Simulation summary

| Formula | Space group | System | expt. | Method | Remark | Result |
|---|---|---|---|---|---|---|
| NiMo5Ir2 | P-4m2 | - | - | SevenNet-l3i5 (machine-learned potential) | without LO-TO splitting | highest phonon wavenumber at q = 0 (without LO–TO splitting) 162 cm⁻¹ |
| RuB | Immm | - | - | DFT-r2SCAN | - | cell volume per atom 10.3 Å³ per atom |
| BaCeMn$_{2}$O$_{6}$ | P4/mmm, #123 | - | - | MACE-MPA-0 (machine-learned potential) | - | stiffness matrix element C44 79.40 GPa; Poisson's ratio from the Hill-averaged bulk and shear moduli 0.287; polycrystalline P-wave velocity 6.268 km s⁻¹; shear sound speed (polycrystalline) 3.428 km s⁻¹; elastic Debye temperature θ$_{D}$ 490.9 K |
| Ca$_{3}$CuN$_{2}$O | P4/mmm, #123 | +1% uniaxial deformation along [001] | - | DFT-PBEsol | - | computed E$_{gap}$ 0.00 eV |
| Mo2Cr2C3 | C2/m | on the lattice of Ti2Cr2C3 | - | DFT-PBEsol | - | DOS near E$_{F}$ (about ±0.2 eV) 0.655 states/eV per atom |
| Ca$_{4}$As$_{2}$HBr | R-3m, #166 | R-3m-type order, 40% pairs of dissimilar atoms | - | DFT-r2SCAN | - | a 4.303 Å; lattice parameter c 38.30 Å; ρ 3.173 g cm⁻³; ⟨d$_{NN}$⟩ 2.914 Å |
| tetragonal zircon BiVO4 | I41/amd | +0.8% biaxial strain in the (100) plane | unstrained BiVO4 (I41/amd): a = 7.305, c = 6.463 Å (300 K, synchrotron powder XRD); unstrained BiVO4 (dreyerite, I41/amd): density = 6.25 g/cm³ (X-ray) | DFT-HSE06 | - | lattice parameter c 6.471 Å; ρ 6.205 g cm⁻³; ⟨d$_{NN}$⟩ 1.819 Å; shortest V–neighbor distance in the first coordination shell 1.706 Å; d$_{max}$ from V to its first coordination shell 1.708 Å; (100) out-of-plane strain -0.558 % |
| Co$_{2}$HfSi$_{2}$ | I4/mmm, #139 | +3% uniaxial deformation along [110] | - | DFT-r2SCAN | - | mean strain normal to the load axis -0.674 % |
| Zr4WMn5 | P4/mmm | on the lattice of Ti4WMn5 | - | WC | - | net magnetic moment μ 0.05 μB per atom |
| scheelite CaWO$_{4}$ | - | +2% isotropic strain within the (100) plane | - | DFT-PBEsol | - | E(ε) − E(0) 3.118 meV per atom; mean biaxial stress (tension positive) 2.209 GPa |
| Ba2PtCu | P21/m | - | - | DFT (LDA) | - | formation enthalpy -0.42 eV atom⁻¹ |
| Ti$_{4}$VGe$_{3}$ | I4/mcm, #140 | uniaxial [110] strain of +2.4%, laterally clamped | - | DFT-r2SCAN | - | ⟨d$_{NN}$⟩ 2.594 Å; shortest Ge–neighbor distance in the first coordination shell 2.504 Å; d$_{max}$ from Ge to its first coordination shell 2.896 Å |
| Cd2Zn3S3Se2 | R-3m | - | - | DFT-HSE06 | doubtful: it includes the strain energy of another functional's geometry | formation enthalpy -0.57 eV atom⁻¹ |
| Pt$_{2}$CuSi | Fmmm, #69 | - | - | v2-sregTM | - | computed E$_{gap}$ 0.00 eV |
| In$_{5}$AlP$_{3}$Sb$_{3}$ | Amm2, #38 | +0.8% uniaxial deformation along [010] | - | DFT-r2SCAN | - | a 17.97 Å; lattice constant b 5.685 Å; lattice parameter c 5.724 Å; ρ 6.017 g cm⁻³; ⟨d$_{NN}$⟩ 2.708 Å; shortest P–neighbor distance in the first coordination shell 2.563 Å |
| Ti5Ni3 | P4/mmm | - | - | DFT-PBEsol | - | formation enthalpy -0.31 eV atom⁻¹ |
| Y$_{4}$OTe$_{5}$ | C2/m, #12 | - | - | DFT-PBEsol | - | mean O-site bond distance (CN = 6) 3.192 Å |
| MnIn | P4/mmm, #123 | - | - | TPSS | - | DOS near E$_{F}$ (about ±0.2 eV) 0.735 states/eV per atom; average electron speed at the Fermi level 4.136 10⁵ m/s; degree of spin polarisation around E$_{F}$ -31.20 %; highest spin moment of any atom 3.180 Bohr magnetons |
| L21 UNi$_{2}$In | - | +3.6% isotropic strain within the (001) plane | - | DFT-r2SCAN | - | DOS near E$_{F}$ (about ±0.2 eV) 1.471 states/eV per atom; average electron speed at the Fermi level 1.770 10⁵ m/s; E(ε) − E(0) 31.89 meV per atom; mean biaxial stress (tension positive) 8.321 GPa |
| Ag2FeCuAs2O8 | P-4 | - | - | AM05 | doubtful: the cells may be in different spin or electronic states, so their differences needn't come from the stated change | DOS near E$_{F}$ (about ±0.4 eV) 0.347 states/eV per atom; degree of spin polarisation around E$_{F}$ -38.92 % |
| LN-type ZnSnO$_{3}$ | - | -0.75% isotropic strain within the (11-20) plane | unstrained ZnSnO3 (R3c): band gap = 3.4 eV | DFT-HSE06 | - | computed E$_{gap}$ 3.20 eV |
| GdCoGa$_{2}$ | Cmmm, #65 | - | - | MACE-MPA-0 (machine-learned potential) | - | lowest optical phonon frequency at Γ (imaginary shown as negative) 52.60 cm⁻¹ |
| Pb$_{2}$NbO$_{4}$ | I4/mmm, #139 | - | - | SCAN+rVV10 | - | DOS near E$_{F}$ (about ±0.2 eV) 0.371 states/eV per atom |
| PdTe$_{5}$ | C2/m, #12 | +2% biaxial strain in (001), no Poisson relaxation | - | DFT-HSE06 | - | DOS near E$_{F}$ (about ±0.2 eV) 0.071 states/eV per atom |
| BeSb$_{2}$ | P2$_{1}$/c, #14 | P = 5 GPa | - | DFT-r2SCAN | - | cell volume per atom 24.5 Å³ per atom |
| Ni2Co3Cu3Al2 | Pm | - | - | DFT (LDA) | - | computed E$_{gap}$ 0.00 eV |
| NiIr$_{7}$ | I4/mmm, #139 | - | - | GFN1-xTB (tight binding) | without LO-TO splitting | highest phonon wavenumber at q = 0 (without LO–TO splitting) 133 cm⁻¹ |
| Ba$_{6}$AlSbAs | P-6, #174 | - | - | PET-OMat-S (machine-learned potential) | - | formation enthalpy -0.60 eV atom⁻¹ |
| Mo4ReS9Te | Cm | -0.8% (001) biaxial strain | - | HSE06+D3(BJ) | - | computed E$_{gap}$ 0.00 eV |
| Al$_{6}$Se$_{5}$S | P3m1, #156 | - | - | rev-vdW-DF2 | - | lowest optical phonon frequency at Γ (imaginary shown as negative) 18.13 cm⁻¹ |
| In$_{5}$N$_{2}$Sb$_{3}$ | Imm2, #44 | - | - | DFT-r2SCAN | - | cell volume per atom 23.6 Å³ per atom |
| Hf$_{5}$MoC$_{4}$N$_{2}$ | C2/m, #12 | - | - | PET-OMat-S (machine-learned potential) | - | bulk modulus B 252 GPa |